Simulation summary

Measurements on C8H32N4O16P4 (I-4) at ambient pressure find a = 10.746, c = 10.071 Å (diffraction structure refinement). With r2SCAN+D3(BJ), we obtain for C8H32N4O16P4 (I-4) (at 1 GPa) a lattice parameter c of 9.940 angstrom, a mass density of 1.778 g cm⁻³, a mean nearest-neighbour (NN) spacing of 1.169 angstrom, a shortest N–neighbor distance in the first coordination shell of 1.033 angstrom, a maximum first-shell bond length around nitrogen of 1.042 angstrom and a volumetric change of -4.986 %.
When unstrained VS2 (octahedral coordination, P-3m1) is measured, a = 3.221, c = 5.755 Å. Calculations on 1T-VS2 (-0.5% biaxial strain in the (10-10) plane) with r2SCAN+D3(BJ) yield a lattice parameter c of 5.750 angstrom, a mass density of 3.818 g cm⁻³, a mean nearest-neighbour (NN) spacing of 2.332 angstrom, a shortest V–neighbor distance in the first coordination shell of 2.332 angstrom, a maximum first-shell bond length around vanadium of 2.336 angstrom and a strain perpendicular to the (10-10) plane of 0.110 %.
In experiments on unstrained Li2MnSnSe4 (orthorhombic), the density is 4.126 g/cm³ (X-ray density). Calculations on Li2MnSnSe4 (I-4) (+3% biaxial strain in the (110) plane) with DFT (r2SCAN) yield a lattice parameter c of 11.86 angstrom, a mass density of 3.959 g cm⁻³, a mean nearest-neighbour (NN) spacing of 2.558 angstrom, a shortest Li–neighbor distance in the first coordination shell of 2.569 angstrom, a maximum first-shell bond length around lithium of 2.655 angstrom and a strain perpendicular to the (110) plane of -2.476 %.
With r2SCAN+rVV10, we obtain for Ge3Pb2C3 (P-6m2) (remark: doubtful: two programs disagree under rev-vdW-DF2) a lattice parameter c of 14.07 angstrom.
Experiment gives unstrained La3TiSb5 (P63/mcm) c = 6.278 Å (295 K, powder X-ray diffraction). With DFT (r2SCAN), we obtain for La3TiSb5 (P63/mcm) (-3% uniaxial strain along [11-20]) a lattice parameter c of 6.376 angstrom, a mass density of 7.127 g cm⁻³, a mean nearest-neighbour (NN) spacing of 3.033 angstrom, a shortest Sb–neighbor distance in the first coordination shell of 2.830 angstrom and a maximum first-shell bond length around antimony of 3.567 angstrom.
Calculations on Y4Zn3In (R-3m) (-1% biaxial strain in the (11-20) plane) with DFT (r2SCAN) yield a lattice parameter c of 24.86 angstrom, a mass density of 5.925 g cm⁻³, a mean nearest-neighbour (NN) spacing of 3.020 angstrom, a shortest Zn–neighbor distance in the first coordination shell of 2.998 angstrom, a maximum first-shell bond length around zinc of 3.613 angstrom and a strain perpendicular to the (11-20) plane of 0.589 %.
In experiments on unstrained ZnSe (cubic, F-43m), the density is 5.26 g/cm³. With hybrid DFT (HSE06), we obtain for ZnSe (P42/mnm) (+0.75% biaxial strain in the (100) plane) a lattice parameter c of 4.079 angstrom, a mass density of 4.887 g cm⁻³, a mean nearest-neighbour (NN) spacing of 2.453 angstrom, a shortest Zn–neighbor distance in the first coordination shell of 2.453 angstrom, a maximum first-shell bond length around zinc of 2.510 angstrom and a strain perpendicular to the (100) plane of -0.898 %.
Calculations on Fe5BGe2 (I4/mcm) (+3% biaxial strain in the (100) plane) with DFT-PBEsol yield a lattice parameter c of 4.604 angstrom, a mass density of 8.013 g cm⁻³, a mean nearest-neighbour (NN) spacing of 2.227 angstrom, a shortest Fe–neighbor distance in the first coordination shell of 2.160 angstrom, a maximum first-shell bond length around iron of 2.387 angstrom and a strain perpendicular to the (100) plane of -2.187 %.
Calculations on IrCu5 (R32) (-1.5% biaxial strain in the (10-10) plane) with DFT (r2SCAN) yield a lattice parameter c of 12.48 angstrom, a mass density of 11.84 g cm⁻³, a mean nearest-neighbour (NN) spacing of 2.543 angstrom, a shortest Ir–neighbor distance in the first coordination shell of 2.554 angstrom, a maximum first-shell bond length around iridium of 2.602 angstrom and a strain perpendicular to the (10-10) plane of 1.784 %.
Measurements on unstrained S (R-3) find a = 10.766, c = 4.225 Å (183 K, diffraction). With HSE06+D3, we obtain for rhombohedral S (R-3) (-1.5% biaxial strain in the (11-20) plane) (remark: doubtful: two programs disagree under rev-vdW-DF2) a lattice parameter c of 4.464 angstrom.
Calculations on Ni6SiGe (P4/mmm) (-2% uniaxial strain along [100]) with DFT (r2SCAN) yield a lattice parameter c of 7.051 angstrom, a mass density of 8.818 g cm⁻³, a mean nearest-neighbour (NN) spacing of 2.434 angstrom, a shortest Si–neighbor distance in the first coordination shell of 2.423 angstrom, a maximum first-shell bond length around silicon of 2.463 angstrom and a mean ε_trans of 0.733 %.
With DFT-PBEsol, we obtain for YAuO2 (P63/mmc) (-1.5% uniaxial strain along [11-20]) a lattice parameter c of 12.01 angstrom, a mass density of 8.225 g cm⁻³, a mean nearest-neighbour (NN) spacing of 2.069 angstrom, a shortest Y–neighbor distance in the first coordination shell of 2.255 angstrom, a maximum first-shell bond length around yttrium of 2.268 angstrom and a mean ε_trans of 0.377 %.
In the lab, InP (P63mc) shows a = 4.142, c = 6.801 Å (nanostructure, X-ray diffraction). In the lab, unstrained InP (F-43m) shows a density of 4.8 g/cm³ (given as specific gravity). Calculations on wurtzite InP (P63mc) (-1.6% biaxial strain in the (10-10) plane) with hybrid DFT (HSE06) yield a lattice parameter c of 6.722 angstrom, a mass density of 4.815 g cm⁻³, a mean nearest-neighbour (NN) spacing of 2.534 angstrom, a shortest P–neighbor distance in the first coordination shell of 2.534 angstrom, a maximum first-shell bond length around phosphorus of 2.546 angstrom and a strain perpendicular to the (10-10) plane of 1.179 %.
In the lab, unstrained CuPN2 (I-42d) shows a = 4.503, c = 7.616 Å (powder X-ray diffraction). With hybrid DFT (HSE06), we obtain for CuPN2 (I-42d) (-0.8% biaxial strain in the (100) plane) a lattice parameter c of 7.558 angstrom, a mass density of 5.359 g cm⁻³, a mean nearest-neighbour (NN) spacing of 1.753 angstrom, a shortest N–neighbor distance in the first coordination shell of 1.633 angstrom, a maximum first-shell bond length around nitrogen of 1.635 angstrom and a strain perpendicular to the (100) plane of 0.781 %.
Calculations on Nb2AlN (P63/mmc) (+2.4% biaxial strain in the (10-10) plane) with DFT (r2SCAN) yield a lattice parameter c of 14.79 angstrom, a mass density of 6.572 g cm⁻³, a mean nearest-neighbour (NN) spacing of 2.371 angstrom, a shortest N–neighbor distance in the first coordination shell of 2.199 angstrom, a maximum first-shell bond length around nitrogen of 2.220 angstrom and a strain perpendicular to the (10-10) plane of -1.999 %.
Calculations on Ti2PSb (P63/mmc) (-2% uniaxial strain along [11-20]) with DFT (r2SCAN) yield a lattice parameter c of 12.65 angstrom, a mass density of 5.771 g cm⁻³, a mean nearest-neighbour (NN) spacing of 2.531 angstrom, a shortest Sb–neighbor distance in the first coordination shell of 2.809 angstrom, a maximum first-shell bond length around antimony of 2.822 angstrom and a mean ε_trans of 0.567 %.
Measurements on unstrained CuGaTe2 (chalcopyrite, I-42d) find a = 6.013, c = 11.92 Å and a density of 5.99 g/cm³. With hybrid DFT (HSE06), we obtain for chalcopyrite CuGaTe2 (I-42d) (-1.5% uniaxial strain along [100]) a lattice parameter c of 12.09 angstrom, a mass density of 5.861 g cm⁻³, a mean nearest-neighbour (NN) spacing of 2.602 angstrom, a shortest Te–neighbor distance in the first coordination shell of 2.590 angstrom, a maximum first-shell bond length around tellurium of 2.640 angstrom and a mean ε_trans of 0.527 %.
With DFT (r2SCAN), we obtain for Ba3Ni2O6 (I4/mmm) (-0.8% biaxial strain in the (100) plane) a lattice parameter c of 21.41 angstrom, a mass density of 6.373 g cm⁻³, a mean nearest-neighbour (NN) spacing of 2.148 angstrom, a shortest Ba–neighbor distance in the first coordination shell of 2.696 angstrom, a maximum first-shell bond length around barium of 2.809 angstrom and a strain perpendicular to the (100) plane of 0.786 %.
With r2SCAN+D3(BJ), we obtain for Zr4S2Se5Te (P3m1) (remark: doubtful) a lattice parameter c of 24.72 angstrom.
Calculations on Mg3VNi4 (R-3m) (-0.8% uniaxial strain along [11-20]) with DFT (r2SCAN) yield a lattice parameter c of 20.59 angstrom, a mass density of 5.679 g cm⁻³, a mean nearest-neighbour (NN) spacing of 2.473 angstrom, a shortest Ni–neighbor distance in the first coordination shell of 2.405 angstrom, a maximum first-shell bond length around nickel of 2.974 angstrom and a mean ε_trans of 0.246 %.
Calculations on Y2BiSbO6 (R3) with DFT (r2SCAN) (remark: doubtful) yield a lattice parameter c of 15.69 angstrom and a mean nearest-neighbour (NN) spacing of 2.089 angstrom.
With DFT (r2SCAN), we obtain for TiMoRu2 (P4/mmm) (-1.6% biaxial strain in the (100) plane) a lattice parameter c of 6.443 angstrom, a mass density of 10.05 g cm⁻³, a mean nearest-neighbour (NN) spacing of 2.620 angstrom, a shortest Ti–neighbor distance in the first coordination shell of 2.587 angstrom, a maximum first-shell bond length around titanium of 2.587 angstrom and a strain perpendicular to the (100) plane of 1.396 %.
Calculations on Pd8SeS (P-4) (-0.8% uniaxial strain along [100]) with DFT (r2SCAN) yield a lattice parameter c of 5.686 angstrom, a mass density of 10.40 g cm⁻³, a mean nearest-neighbour (NN) spacing of 2.405 angstrom, a shortest Se–neighbor distance in the first coordination shell of 2.447 angstrom, a maximum first-shell bond length around selenium of 2.549 angstrom and a mean ε_trans of 0.308 %.
With DFT (r2SCAN), we obtain for SbAlF6 (R-3) (remark: doubtful) a lattice parameter c of 13.98 angstrom.
Calculations on Pd5Au2Cu (I4/mmm) (+1.5% uniaxial strain along [100]) with DFT (r2SCAN) yield a lattice parameter c of 7.928 angstrom, a mass density of 13.42 g cm⁻³, a mean nearest-neighbour (NN) spacing of 2.758 angstrom, a shortest Cu–neighbor distance in the first coordination shell of 2.758 angstrom, a maximum first-shell bond length around copper of 2.799 angstrom and a mean ε_trans of -0.548 %.
Calculations on HfTa4CN4 (R3m) with DFT-PBEsol (remark: doubtful) yield a lattice parameter c of 38.07 angstrom.
With DFT (r2SCAN), we obtain for Ba2Cu4Sn3Bi (P-4m2) (+2% biaxial strain in the (100) plane) a lattice parameter c of 11.10 angstrom, a mass density of 7.370 g cm⁻³, a mean nearest-neighbour (NN) spacing of 2.866 angstrom, a shortest Ba–neighbor distance in the first coordination shell of 3.498 angstrom, a maximum first-shell bond length around barium of 3.950 angstrom and a strain perpendicular to the (100) plane of -1.651 %.
Calculations on BaRuPF (P4/nmm) (-1% uniaxial strain along [100]) with DFT (r2SCAN) yield a lattice parameter c of 9.394 angstrom, a mass density of 6.160 g cm⁻³, a mean nearest-neighbour (NN) spacing of 2.464 angstrom, a shortest F–neighbor distance in the first coordination shell of 2.605 angstrom, a maximum first-shell bond length around fluorine of 2.877 angstrom and a mean ε_trans of 0.336 %.
With hybrid DFT (HSE06), we obtain for Hg2GeTe4 (I-4) (-3% biaxial strain in the (100) plane) a lattice parameter c of 11.98 angstrom, a mass density of 7.202 g cm⁻³, a mean nearest-neighbour (NN) spacing of 2.667 angstrom, a shortest Te–neighbor distance in the first coordination shell of 2.595 angstrom, a maximum first-shell bond length around tellurium of 2.859 angstrom and a strain perpendicular to the (100) plane of 2.947 %.
With DFT (r2SCAN), we obtain for ZrVCu2Ga4 (P4mm) (-3% uniaxial strain along [100]) a lattice parameter c of 8.501 angstrom, a mass density of 7.576 g cm⁻³, a mean nearest-neighbour (NN) spacing of 2.577 angstrom, a shortest V–neighbor distance in the first coordination shell of 2.616 angstrom, a maximum first-shell bond length around vanadium of 2.811 angstrom and a mean ε_trans of 1.051 %.
Measurements on unstrained YVO4 (I41/amd) find a density of 4.22 g/cm³ (298 K). Measurements on unstrained YVO4 (zircon type, I41/amd) find a = 7.119, c = 6.293 Å (X-ray diffraction). Calculations on zircon-type YVO4 (+1% biaxial strain in the (100) plane) with hybrid DFT (HSE06) yield a lattice parameter c of 6.333 angstrom, a mass density of 4.197 g cm⁻³, a mean nearest-neighbour (NN) spacing of 1.801 angstrom, a shortest V–neighbor distance in the first coordination shell of 1.701 angstrom, a maximum first-shell bond length around vanadium of 1.704 angstrom and a strain perpendicular to the (100) plane of -0.551 %.
Calculations on HfPd2In (P4/mmm) (-1.5% uniaxial strain along [100]) with DFT (r2SCAN) yield a lattice parameter c of 6.418 angstrom, a mass density of 11.64 g cm⁻³, a mean nearest-neighbour (NN) spacing of 2.827 angstrom, a shortest In–neighbor distance in the first coordination shell of 2.943 angstrom, a maximum first-shell bond length around indium of 3.393 angstrom and a mean ε_trans of 0.615 %.